LiAgGa<sub>2</sub>Se<sub>4</sub> [I-4]
functional: r2SCAN meta-GGA
computed energy gap: 1.8 eV
experiment: Li0.5Ag0.5GaSe2 (alloy, I-42d): band gap 2.2 eV

TiTaMo<sub>4</sub> [Cmmm]
functional: r2SCAN meta-GGA
computed band gap with SOC: 0.00 eV

NaDyS<sub>2</sub> [R-3m]
functional: r2SCAN meta-GGA
compression modulus: 50 GPa

BaZnSn [P4/nmm]
functional: HSE06 hybrid DFT
computed energy gap: 0.0 eV